Within r2SCAN+rVV10, hexagonal Ta4InC3 (P6_3/mmc) is found to have a DOS near EF (about ±0.4 eV) of 0.273 states/eV per atom. Within DFT (PBEsol), the (110) surface of Cs4KAu5 (P4/mmm) (5.9 Å film) is found to have a surface formation energy of 0.2 J/m2. Within DFT (PBEsol), orthorhombic ZrTi2Co3Cu6 (Fmmm) is found to have an E_form of -0.2 eV atom⁻¹. orthorhombic HfTa5W6 (Immm) was studied in hybrid DFT (HSE06), where its DOS near EF (about ±0.4 eV) equals 0.750 states/eV per atom. trigonal Pt7Ag2 (P-31m) was studied in HSE12s, where its DOS near EF (about ±0.4 eV) equals 0.710 states/eV per atom. Within BLYP, the (101) surface of Nb2Co2In (P4/mbm) (4.2 Å film) (remark: doubtful: it includes the strain energy of another functional's geometry) is found to have a surface formation energy of 1.5 J/m2. a (1 0 0)-oriented tetragonal Cs2PbCl2At2 surface (I4/mmm) (film thickness 5.7 Å) was studied in DFT (LDA) (remark: doubtful: it includes the strain energy of another functional's geometry), where its surface formation energy equals 0.2 J/m2. Within DFT (PBEsol), a (0 0 1)-oriented orthorhombic TiAu2Zn2 surface (Cmcm) (film thickness 8.6 Å) is found to have a DOS near EF (about ±0.2 eV) of 0.628 states/eV per atom. Within r2SCAN+SOC, the (100) surface of Rb2PtTe2 (Immm) (4.0 Å film) (remark: doubtful) is found to have a workfunction of 3.3 eV. Within hybrid DFT (HSE06), a Mn dopant on a Fe site in tetragonal FeCu4S4 (I-42m) (1 out of 4) is found to have a DOS near EF (about ±0.4 eV) of 0.268 states/eV per atom, a near-EF spin polarization of 76.76 %, a total spin magnetic moment of the cell of 15 μB and a maximum atom-resolved spin moment of 3.892 μB. Within DFT (r2SCAN), a W dopant on a Ta site in double perovskite Ba2LuTaO6 (1 out of 4) is found to have a lattice parameter a of 8.373 Å, a ⟨dNN⟩ (dopant site, 6-fold coordination) of 1.975 Å and a relative change in volume per atom of -0.432 %. tetragonal BaV2P2 (I4/mmm) was studied in MVS, where its DOS near EF (about ±0.4 eV) equals 0.656 states/eV per atom. monoclinic AgSnMnTe3 (P2_1/m) was studied in hybrid DFT (HSE06), where its theoretical Eg equals 0.0 eV. a (11-20)-oriented trigonal Pd2AuCuSn4 surface (P-3m1) (film thickness 10.3 Å) was studied in DFT (PBEsol), where its surface formation energy equals 1.0 J/m2. Within DFT (PBEsol), a (1 1 0)-oriented orthorhombic Rb2RhCo2S4 surface (Fmmm) (film thickness 9.8 Å) is found to have a VBM depth below vacuum of 3.6 eV. monoclinic AgSbTe2 (C2/m) was studied in DFT (PBEsol), where its cell volume per atom equals 27 A^3/atom. Measurements on AgSbTe2 (P4/mmm) find a volume of 27.91 Å³/atom (293 K, diffraction).